Simulation summary

formula	space group	functional	mean atomic volume [A^3/atom]	observed
CoC4N2H4Cl2	Cmmm	r²SCAN	12	volume = 11.60 Å³/atom (180 K, diffraction)
cubic ZnBe3Te4	P-43m	r²SCAN+rVV10	24	-
LaPd6Cu6	Immm	r²SCAN	15	-
monoclinic strontium tellurite	P21/c	HSE	17	SrTeO3 (C2): volume = 17.89 Å³/atom (295 K, diffraction)
tetragonal Ta4Ru	I4/m	r²SCAN	17	-
cubic KBaCoF6	F-43m	r²SCAN+U	14	-
cubic Sc4RhIn	F-43m	r²SCAN	22	-
monoclinic Ag2HgSnTeSe3	Cm	r²SCAN	30	-
tetragonal PtSnO4	I41md	HSE	11	-
Ga4GeSb2Te	I-4	HSE	28	-
orthorhombic K2PtAs	Cmcm	r²SCAN	27	-
Zr2Te3	P-31c	r²SCAN	29	-
TlSc4S3	P63/mmc	r²SCAN	19	-
Zr4Al5	I4/mmm	r²SCAN	19	-
LiYMgMoO6	P21	r²SCAN	11	-
monoclinic TlIn5S6	P21/m	r²SCAN	26	-
hexagonal CsLuS2	P63/mmc	r²SCAN	28	-
orthorhombic GaAs3O6	Cmc21	r²SCANh	16	-
Lu2V2O7	P-1	r²SCAN+U	14	-
triclinic Nd(C4H10O4)Cl3·6H2O	P-1	r²SCAN+D4	9	volume = 9.65 Å³/atom (293 K, diffraction)
orthorhombic calcium metavanadate	Pbcn	r²SCAN	11	-
delafossite copper aluminum oxide	R-3m	r²SCAN	10	volume = 10.04 Å³/atom (diffraction)
T′-La438	-	r²SCAN+U	14	volume = 13.72 Å³/atom (diffraction)
hexagonal Sr2Rh12Sn7	P-6	r²SCAN	19	-
HoHBr2	P63/mmc	HSE06+D3	21	-
Sc3HfO	P4/mmm	r²SCAN+rVV10	18	-
monoclinic zirconium trisulfide	P21/m	r²SCAN+rVV10	21	-
monoclinic Ni4Au2Si7	C2/m	r²SCAN	14	-
HfZr3N4	P-3m1	revTPSS	12	-
Ca7Sn3N2	Cmmm	r²SCAN	24	-
ErAgTe2	P-421m	r²SCAN+rVV10	29	-
orthorhombic Sc3Ni4Si4	Immm	r²SCAN	14	-